DFT results

In the lab, NiWO4 (P2/c) shows an ordered moment of 2.25 μB (single crystal, for Ni, single-crystal neutron diffraction).
Q: What does DFT (PBEsol) give for monoclinic NiWO4 (P21/c, monoclinic)?
A: The maximum site-projected spin moment is 1.469 Bohr magnetons.

Task: estimate the HSE06 hybrid DFT result for monoclinic FeIr2Ni8 (C2/m, monoclinic).
Answer: electronic density of states near the Fermi level (within about 0.4 eV) 0.380 states/eV per atom, spin polarization near E_F -34.69 % and maximum site-projected spin moment 3.485 Bohr magnetons

Q: What does EV93 give for trigonal Cs2KI3 (11-20) (P-3m1, trigonal) (5.2-Å-thick slab)?
A: The CBM depth below vacuum is 1.70 eV.

Q: What does HSE06 hybrid DFT give for Ti4MnSe8 (F-43m)?
A: The maximum site-projected spin moment is 4.320 Bohr magnetons.

Task: estimate the r2SCAN meta-GGA result for a neutral C interstitial in Sc3ZnO (P63/m) (30-atom cell).
Answer: electronic density of states near the Fermi level (within about 0.4 eV) 0.691 states/eV per atom

Task: estimate the r2SCAN meta-GGA result for the (110) surface of TaW2Mo (P4mm) (6.7 Å film).
Answer: nearest-neighbor distance averaged over all atoms 2.695 angstrom, slab thickness between the outermost nuclei 4.514 angstrom and shortest interatomic distance d_min 2.652 angstrom

Q: What does HSE06 hybrid DFT give for orthorhombic YZr5In6 (001) (Immm, orthorhombic) (6.7-Å-thick slab) (remark: doubtful: it includes the strain energy of another functional's geometry)?
A: The specific surface energy is 1.49 J/m^2.

Q: What does r2SCAN meta-GGA give for an oxygen substitutional on nitrogen (site 1 of 4) in monoclinic ordered Sc0.125In0.875N (C2/m, monoclinic) (on 1 of 16 sublattice sites)?
A: The length of lattice vector a is 21.57 angstrom, the b is 3.296 angstrom, the c is 5.708 angstrom, the average distance from the dopant site to its 6 nearest neighbors is 2.374 angstrom and the change in average atomic volume is 1.317 %.

Task: estimate the rev-vdW-DF2 result for a silicon substitutional on nitrogen (site 3 of 4) in monoclinic Sr2NbN3 (C2/c, monoclinic) (on 1 of 12 sublattice sites) (remark: doubtful).
Answer: theoretical widest DOS gap near the Fermi level E_F 0.879 eV

Q: What does MACE-MPA-0 (machine-learned potential) give for hexagonal KSrSb (P63/mmc, hexagonal)?
A: The formation energy per atom is -0.78 eV per atom.

Q: What does HSE06 hybrid DFT give for tetragonal RuCoCu2 (110) (P4/mmm, tetragonal) (3.5-Å-thick slab)?
A: The theoretical bandgap is 0.00 eV.

Task: estimate the r2SCAN meta-GGA result for a neutral W vacancy (next to 8 Pt and 4 W) in WPt (Amm2) (36-atom cell, Pt-rich).
Answer: formation energy 2.54 eV